- Mg2Si (Fm-3m), on the r2SCAN structure: HISS calculated band gap E_g 0.72 eV [experimental value: band gap 0.77 eV (extrapolated to 0 K)]
- Th₂S₃ (Pnma): optB86b-vdW magnetic moment 0.00 μ_B/atom
- blue bronze Mo₁₀K₃O₃₀: r2SCAN+U unit-cell edge length a 18.500 angstrom, b-axis length 7.549 angstrom, c-axis length 10.012 angstrom, β 118.80 deg
- GaSb: r2SCAN+rVV10 polycrystalline shear modulus G 34.9 GPa, aggregate Young's modulus 86.7 GPa, orientation-averaged Poisson's ratio 0.242, elastic stiffness constant C11 88.6 GPa, elastic stiffness constant C12 39.6 GPa, elastic stiffness constant C13 39.6 GPa [experimental value: shear modulus 34 GPa (polycrystal, 298 K), Young's modulus 85 GPa (polycrystal, 298 K), Poisson's ratio 0.248 (isotropic average of measured elastic constants), C11 88.5 GPa (single crystal, 298 K, adiabatic), C12 40.23 GPa (cubic)]
- Nb₂NiO₆ (Pbcn): r2SCAN+rVV10 E_f -2.60 eV atom⁻¹
- α-GeSe (Pnma): DFT-r2SCAN (remark: of the electrons alone, at long wavelengths) RI 3.33, optical birefringence 0.249 [experimental value: refractive index 4.25 (at 589 nm)]
- Rb2CuVS4 (Fddd), on the r2SCAN+rVV10 structure: evGW0 calculated band gap E_g 2.88 eV
- tetragonal TlS (I4/mcm): r2SCANh calculated lowest direct bandgap 1.77 eV [experimental value: TlS (TlS II, α-NaFeO2 type, R-3m): optical gap 1.0 eV (298 K, high-pressure phase retained at ambient pressure, uncertainty 0.1 eV, optical absorption)]